First-principles data

DFT (r2SCAN) gives AlCo5Hf2B2 (P4/mbm, no. 127) a mean atomic volume of 11 Å³ per atom.
DFT (r2SCAN) gives CoMo2B2 (P4/mbm, no. 127) a mean atomic volume of 10 Å³ per atom.
DFT (r2SCAN) predicts that Al3RuY3Si2 (P-62m, no. 189) has a mean atomic volume of 19 Å³ per atom.
r2SCAN+U+rVV10 gives Co2BiCsBr8 (R-3, no. 148) a mean atomic volume of 32 Å³ per atom.
DFT (r2SCAN) gives Rh4RaO8 (R-3m, no. 166) a mean atomic volume of 16 Å³ per atom.
DFT (r2SCAN) gives YRbF4 (Cmcm, no. 63) a mean atomic volume of 20 Å³ per atom.
DFT (r2SCAN) predicts that Ga2CrHf (Pnma, no. 62) has a mean atomic volume of 16 Å³ per atom.
DFT (r2SCAN) gives IrLa3Ca (P2_1, no. 4) a mean atomic volume of 35 Å³ per atom.
r2SCAN+U predicts that Nb3W(PO4)6 (R3) has a mean atomic volume of 14 Å³ per atom.
r2SCAN+U+rVV10 predicts that KCuMnCl5 (C2/c) has a mean atomic volume of 25 Å³ per atom.
DFT (r2SCAN) predicts that PdSr2P2 (C2/m, no. 12) has a mean atomic volume of 24 Å³ per atom.
DFT (r2SCAN) gives GaCo6Ti (P4/mmm, no. 123) a mean atomic volume of 12 Å³ per atom.
r2SCAN+rVV10 gives C9H12N2O5 (P2_1, no. 4) a mean atomic volume of 9 Å³ per atom.
As measured, InCuLa2Se5 (Pnma) has a volume of 24.26 Å³/atom (295 K, diffraction). DFT (r2SCAN) predicts that InCuLa2Se5 (Pnma, no. 62) has a mean atomic volume of 25 Å³ per atom.
Experiment gives C6H12FeN8O8 (P-1) a volume of 10.66 Å³/atom (123 K, diffraction). r2SCAN+rVV10 predicts that C6H12FeN8O8 (P-1, no. 2) has a mean atomic volume of 9 Å³ per atom.
DFT (r2SCAN) predicts that Ta2PtC (R-3m) has a mean atomic volume of 14 Å³ per atom.